{"formula": "CsCl-type CaPd", "xc": "PBE", "Debye temperature from elastic constants [K]": 231.8}
{"formula": "trigonal TaSiC₂", "sg": "#156", "xc": "PBEsol", "Debye temperature from elastic constants [K]": 514.8}
{"formula": "monoclinic Ga₂AlP₂As", "sg": "#8", "xc": "PET-OMat-S+D3(BJ) (machine-learned potential)", "Debye temperature from elastic constants [K]": 404.9}
{"formula": "tetragonal In₂NAs", "sg": "#115", "xc": "PBEsol", "Debye temperature from elastic constants [K]": 247.6}
{"formula": "rhombohedral zinc germanium nitride (ZnGeN₂)", "sg": "#166", "xc": "LDA", "Debye temperature from elastic constants [K]": 610.9}
{"formula": "hexagonal Hf₃AlB₈", "sg": "#191", "xc": "PET-OMAD-S (machine-learned potential)", "Debye temperature from elastic constants [K]": 673.3}
{"formula": "rhombohedral ordered InP₀.₅Sb₀.₅", "sg": "#160", "xc": "PBEsol", "Debye temperature from elastic constants [K]": 226.7}
{"formula": "trigonal TaVN", "sg": "#156", "xc": "PBEsol", "Debye temperature from elastic constants [K]": 506.2}
{"formula": "NiAs-type scandium monotelluride", "xc": "PBEsol", "Debye temperature from elastic constants [K]": 287.4}
{"formula": "trigonal CdZn₂Se₂Te", "sg": "#156", "xc": "PBE", "Debye temperature from elastic constants [K]": 217.1}
{"formula": "4H-gold", "sg": "#194", "xc": "PBEsol", "Debye temperature from elastic constants [K]": 157.2, "lab value": "Au (phase not stated): Debye temperature 165 K (limit as T approaches 0 K)"}
{"formula": "tetragonal WCu", "sg": "#129", "xc": "PBEsol", "Debye temperature from elastic constants [K]": 303.2}
{"formula": "trigonal SbAuPdSn", "sg": "#156", "xc": "PBEsol", "Debye temperature from elastic constants [K]": 202.6}
{"formula": "WC-type molybdenum phosphide", "xc": "PBEsol", "Debye temperature from elastic constants [K]": 604.3, "lab value": "Debye temperature 573 K (hexagonal WC-type, single crystal, calorimetric, specific heat)"}
{"formula": "rhombohedral InBP₂", "sg": "#160", "xc": "PBE", "Debye temperature from elastic constants [K]": 398.7}
{"formula": "cubic NbWMo₂", "sg": "#225", "xc": "r2SCAN", "Debye temperature from elastic constants [K]": 409.8}
{"formula": "tetragonal ordered Ga₀.₅Al₀.₅P", "sg": "#115", "xc": "PBEsol", "Debye temperature from elastic constants [K]": 472.2}
{"formula": "AlB2-type yttrium diboride", "case": "P = 4 GPa", "xc": "PBEsol", "Debye temperature from elastic constants [K]": 819.8}
{"formula": "hexagonal ordered Si₀.₅Ge₀.₅", "sg": "#187", "xc": "PBEsol", "Debye temperature from elastic constants [K]": 449.6}
{"formula": "tetragonal BaCdO₂", "sg": "#123", "xc": "PBEsol", "Debye temperature from elastic constants [K]": 311.1}
{"formula": "4H-silver", "xc": "r2SCAN", "Debye temperature from elastic constants [K]": 220.5, "lab value": "Ag (fcc, Fm-3m): Debye temperature 215 K (298 K)"}
{"formula": "B2 RuTi", "sg": "Pm-3m", "xc": "PBEsol", "Debye temperature from elastic constants [K]": 501.9}
{"formula": "MgGeN2", "sg": "R-3m", "xc": "PBEsol", "Debye temperature from elastic constants [K]": 820.0}
{"formula": "cubic Sc₄Cu₃Au", "sg": "#229", "xc": "PET-MAD-S 1.6 (machine-learned potential)", "Debye temperature from elastic constants [K]": 316.6}